Task: estimate the SevenNet-l3i5 (machine-learned potential) result for La₄N₂Te₃ (Pnnm, orthorhombic).
Answer: VRH shear modulus G 22.24 GPa, Young's modulus (Voigt–Reuss–Hill average) 57.58 GPa, ν (Hill average) 0.294, polycrystalline longitudinal elastic wave velocity vl 3.620 km s⁻¹, isotropic aggregate VS 1.954 km s⁻¹ and Debye temperature from elastic constants 207.6 K

Task: estimate the PBE0 result for GaNbC2 (P63mc).
Answer: theoretical band gap 1.44 eV

Q: What does revPBE give for NiAs-type chromium antimonide (P6₃/mmc, hexagonal) (relaxed from P63/mmc)?
A: The net magnetization is 1.41 Bohr magnetons per atom.

Task: estimate the PBE+SOC result for Nb₄VC₂N₃ (P6̄m2, hexagonal) (remark: doubtful: it includes the strain energy of another functional's geometry).
Answer: formation enthalpy -0.89 eV/atom

Task: estimate the B3LYP result for GaPO4 (C2221).
Answer: theoretical direct band gap 6.751 eV
As measured, GaPO4 (P3121) has a band gap of 7.1 eV.

Q: What does PET-OMat-S (machine-learned potential) give for SrIn₂Ag (P4/mmm, tetragonal) (+1.5% [100] uniaxial strain) (remark: without LO-TO splitting)?
A: The highest-frequency Γ mode without LO–TO splitting is 126 cm⁻¹.

Task: estimate the AM05 result for CsGeI3 (Pm-3m) (on the lattice of CsSnI3).
Answer: VRH shear modulus G 7.07 GPa, Young's modulus (Voigt–Reuss–Hill average) 16.75 GPa, elastic stiffness coefficient c11 20.44 GPa, elastic stiffness coefficient c12 3.08 GPa and elastic stiffness coefficient c44 6.16 GPa

Task: estimate the PBE result for BaFeCoAs₂ (I4̄m2, tetragonal) (under biaxial strain of -2% in the (001) plane).
Answer: a 3.843 Å, unit cell dimension c 13.18 Å, density ρ 6.856 g/cm3, mean nearest-neighbour distance 2.525 Å, minimum first-shell distance around Fe 2.311 Å and distance from iron to the furthest atom in its first coordination sphere 2.311 Å

Q: What does PET-MAD-S 1.6 (machine-learned potential) give for ScSi₂NbTe₈ (Cm, monoclinic) (-2.25% [010] uniaxial strain)?
A: The mean atomic volume is 29.3 Å³/atom.

Task: estimate the r2SCAN+SOC result for PtSi₂C₂Sn (Imm2, orthorhombic) (+2% [100] uniaxial strain) (remark: doubtful).
Answer: DOS near EF (about ±0.2 eV) 0.142 states/eV per atom

Task: estimate the LDA result for AlIn₃NSb₃ (R3m, rhombohedral) (remark: doubtful: the cell is unstable against strain in DFT).
Answer: elastic stiffness coefficient c11 86.46 GPa, elastic stiffness coefficient c12 51.70 GPa, elastic stiffness coefficient c13 37.01 GPa, elastic stiffness coefficient c33 101.8 GPa and elastic stiffness coefficient c44 -12.13 GPa

Task: estimate the PET-OMAD-S (machine-learned potential) result for silver lanthanum tungstate (C2/m, monoclinic) (under biaxial strain of -3% in the (001) plane).
Answer: E_strain 6.231 meV atom⁻¹ and ⟨σ∥⟩ (tension positive) -2.241 GPa

Task: estimate the PBE result for cubic cesium silver antimony chloride (-2% [001] uniaxial strain).
Answer: density ρ 3.704 g/cm3, mean nearest-neighbour distance 2.895 Å, minimum first-shell distance around Sb 2.665 Å, distance from antimony to the furthest atom in its first coordination sphere 2.678 Å and average strain perpendicular to the loading direction 0.775 %

Task: estimate the PET-OMat-S (machine-learned potential) result for MnTiP₂ (P3̄m1, trigonal).
Answer: lowest optical phonon frequency at Γ (imaginary shown as negative) 220.3 cm⁻¹

Q: What does MACE-MPA-0 (machine-learned potential) give for Mn₆SnGeC₂ (P4/mmm, tetragonal)?
A: The formation enthalpy is -0.13 eV/atom.

Task: estimate the MACE-MPA-0 (machine-learned potential) result for CoGeTe₂ (C2/m, monoclinic).
Answer: lowest optical phonon frequency at Γ (imaginary shown as negative) 54.30 cm⁻¹